When CdPbAsCl in P3m1 (at 4.5 GPa) is calculated with rev-vdW-DF2, the density of states within about 0.2 eV of the Fermi level is 0.193 states/eV per atom. When SrLaCrO$_4$ in P2$_1$2$_1$2$_1$ is calculated with r²SCAN, the net magnetic moment is 0.00 μB/atom. When TaTi$_4$C$_5$ in I4/mmm is calculated with GGA-PBEsol, the computed band gap is 0.00 eV. When CaTl$_2$Si$_2$ in P4mm is calculated with GGA-PBE (remark: doubtful), the density of states within about 0.2 eV of the Fermi level is 0.272 states/eV per atom. We ran GGA-PBE on InBPSb in P3m1 (remark: doubtful: the gap is so narrow that the bands may be inverted) and found that its hole mass (harmonic mean over directions) is 0.138 m_e. When a sheet of TaAsBr is calculated with rVV10 (remark: doubtful), the work function is 4.03 eV. We ran SevenNet-l3i5 (machine-learned potential) on Ru$_6$PbGe in P-6m2 and found that its lowest optical phonon at the zone centre (negative if imaginary) is -71.15 cm⁻¹. When a sheet of HgCl$_2$ is calculated with DFT-LDA, the mean in-plane Young's modulus of the sheet is 24.31 N/m. When HfBaSi3O9 in P-6c2, hexagonal is calculated with PET-MAD-S 1.6 (machine-learned potential), the volume is 14.2 Å³/atom. Experiment gives it a volume of 14.20 Å³/atom (diffraction). When InAlO$_3$ in R32 is calculated with SevenNet-0 (machine-learned potential), the lowest optical phonon at the zone centre (negative if imaginary) is 140.1 cm⁻¹. We ran r²SCAN on TiSiC$_2$ in P6$_3$mc (remark: doubtful) and found that its mean electron effective mass is 0.58 m_e. We ran Stillinger-Weber (force field) on Cd$_3$Zn$_3$STe$_5$ in Cm (-0.5% (001) biaxial strain) and found that its energy relative to the unstrained cell is 0.427 meV/atom and its mean in-plane stress, positive in tension is -0.471 GPa. When Co$_3$NiSi$_8$ in C2/m is calculated with GGA-PBEsol, the volume is 12.6 Å³/atom. We ran GGA-PBE on AuGaAsCl in I2$_1$2$_1$2$_1$ and found that its density is 5.604 g/cm³, its mean distance to the nearest neighbour is 2.425 Å, its lattice constant a is 5.919 Å, its lattice constant b is 6.625 Å, its lattice constant c is 11.40 Å and its mean distance from the Au site to its 4 nearest neighbours is 2.946 Å. When Ti$_3$Nb$_2$Al$_3$ in P6$_3$/mcm is calculated with PET-MAD-S 1.6 (machine-learned potential), the elastic constant C44 is 45.30 GPa, the Poisson's ratio (Hill average) is 0.294, the longitudinal speed of sound in a polycrystal is 6.249 km/s, the transverse speed of sound in a polycrystal is 3.378 km/s and the elastic Debye temperature is 432.9 K. When CuInO$_2$ in P3m1 (uniaxial strain ε = +1% along [0001]) is calculated with GGA-PBEsol, the density of states within about 0.2 eV of the Fermi level is 0.430 states/eV per atom, the mean Fermi velocity is 1.940 10⁵ m/s, the energy relative to the unstrained cell is 0.175 meV/atom and the uniaxial stress, positive in tension is 0.736 GPa.